DFT results

1. monoclinic BaWO4 (space group #15), substitutional calcium on the tungsten site, 1 out of 4: HSE06 calculated maximum gap around the Fermi energy 3.068 eV, calculated E_LUMO − E_HOMO 3.068 eV, net μ_spin per cell 4 Bohr magnetons, largest local magnetic moment (spin contribution) 0.897 Bohr magnetons
2. diamond-cubic Ge (space group Fd-3m), Mo substituting for Ge, 1 in 54: HSE06 (remark: doubtful: the step to a band edge, which was taken from another method's bands, may not hold here) calculated maximum gap around the Fermi energy 0.881 eV, calculated E_LUMO − E_HOMO 0.881 eV
3. orthorhombic Cd2BiAsO6 (space group #36), neutral lithium at an interstitial site, 40-atom supercell: HSE06 calculated maximum gap around the Fermi energy 3.397 eV, calculated E_LUMO − E_HOMO 0.000 eV
4. monoclinic TiS3 (space group #11), substitutional lithium on the sulfur site (site 3 of 3), 1 out of 24: DD-r²SCANH (remark: doubtful: a hybrid seldom loses a moment, so this one has probably kept a false state from its start) calculated maximum gap around the Fermi energy 0.671 eV, calculated E_LUMO − E_HOMO 0.000 eV, net μ_spin per cell 0.000 Bohr magnetons, largest local magnetic moment (spin contribution) 0.366 Bohr magnetons [lab value: undoped TiS3 (P21/m): band gap 1.3 eV]
5. cubic RbK2Bi (space group #225): GW (G₀W₀@r²SCAN) calculated maximum gap around the Fermi energy 0.903 eV, calculated E_LUMO − E_HOMO 0.903 eV
6. trigonal Al2PAs (space group #156), substitutional tin on the aluminum site (site 5 of 8), 1 out of 32: HSE06 calculated maximum gap around the Fermi energy 1.082 eV, calculated E_LUMO − E_HOMO 0.000 eV
7. monoclinic La2ScInO6 (space group #14), substitutional tin on the indium site, 1 out of 4: r²SCAN+rVV10 calculated maximum gap around the Fermi energy 3.701 eV, calculated E_LUMO − E_HOMO 0.000 eV
8. orthorhombic SrO2 (space group #63), substitutional barium on the strontium site, x_Ba = 6.25%: HISS calculated maximum gap around the Fermi energy 5.369 eV, calculated E_LUMO − E_HOMO 5.369 eV
9. scheelite-type CaMoO4 (space group I41/a), Cu substituting for Ca, 1 in 4: HSE06 (remark: doubtful) calculated maximum gap around the Fermi energy 3.363 eV [lab value: undoped CaMoO4 (tetragonal scheelite, I41/a): band gap 4.5 eV (single crystal, optical absorption)]
10. orthorhombic Mg2CdZnTe4 (space group #38): OFR2 calculated maximum gap around the Fermi energy 1.577 eV, calculated E_LUMO − E_HOMO 1.577 eV
11. Ruddlesden–Popper Sr3Ti2O7 (space group I4/mmm): HISS calculated maximum gap around the Fermi energy 4.197 eV, calculated E_LUMO − E_HOMO 4.197 eV [lab value: optical gap 3.22 eV (taken as an indirect gap, at an unstated temperature, by photocurrent spectroscopy)]
12. trigonal GaAl3Sb4 (space group #156), substitutional silicon on the gallium site, 1 out of 4: HSE06 calculated maximum gap around the Fermi energy 0.503 eV, calculated E_LUMO − E_HOMO 0.000 eV
13. cubic Mn2Sb2O7 (space group #227), substitutional nitrogen on the oxygen site (4-fold site), 1 out of 28: HSE06 (remark: not the ground state) calculated maximum gap around the Fermi energy 0.433 eV, calculated E_LUMO − E_HOMO 0.000 eV, net μ_spin per cell 39 Bohr magnetons, largest local magnetic moment (spin contribution) 4.642 Bohr magnetons
14. hexagonal LaHCl2 (space group #194): HSE06+D3(BJ) calculated maximum gap around the Fermi energy 5.699 eV, calculated E_LUMO − E_HOMO 5.699 eV
15. trigonal BaOsTeO6 (space group #149), neutral lithium at an interstitial site, 27-atom supercell: MVS calculated maximum gap around the Fermi energy 0.725 eV, calculated E_LUMO − E_HOMO 0.000 eV
16. monoclinic V2O5 (space group #12), substitutional nitrogen on the oxygen site (3-fold site), 1 out of 20: PBEsol calculated maximum gap around the Fermi energy 0.888 eV, calculated E_LUMO − E_HOMO 0.888 eV [lab value: V2O5 (phase not stated): optical gap 2.2 eV (undoped)]
17. orthorhombic SrVSi2O7 (space group #63), substitutional nitrogen on the oxygen site (site 4 of 4), 1 out of 28: HSE12s (remark: doubtful) calculated maximum gap around the Fermi energy 4.062 eV
18. rhombohedral MgCd2ZnTe4 (space group #160), substitutional phosphorus on the tellurium site (next to 1 Cd and 3 Zn), 1 out of 16: r2SCAN calculated maximum gap around the Fermi energy 1.482 eV, calculated E_LUMO − E_HOMO 0.000 eV
19. tetragonal Zr3GeO8 (space group #121), substitutional beryllium on the germanium site, 1 out of 4: HSE06 (remark: doubtful: the cell isn't fully relaxed) calculated maximum gap around the Fermi energy 2.940 eV, calculated E_LUMO − E_HOMO 0.751 eV, net μ_spin per cell 0.000 Bohr magnetons, largest local magnetic moment (spin contribution) 0.414 Bohr magnetons
20. monoclinic YSc5InN7 (space group #8): HSE06 calculated maximum gap around the Fermi energy 1.574 eV, calculated E_LUMO − E_HOMO 1.574 eV
21. trigonal HfSi2C3 (space group #156): AK13 calculated maximum gap around the Fermi energy 1.689 eV, calculated E_LUMO − E_HOMO 1.689 eV
22. CoAlCl6, substitutional zinc on the cobalt site in a sheet, 1 out of 4: PBEsol (remark: doubtful) calculated maximum gap around the Fermi energy 1.180 eV
23. tetragonal Ra2ScCuO4 (space group #123): HSE06 calculated maximum gap around the Fermi energy 3.664 eV, calculated E_LUMO − E_HOMO 3.664 eV
24. trigonal AcHgO6I (space group #149): HSE06 calculated maximum gap around the Fermi energy 3.133 eV, calculated E_LUMO − E_HOMO 3.133 eV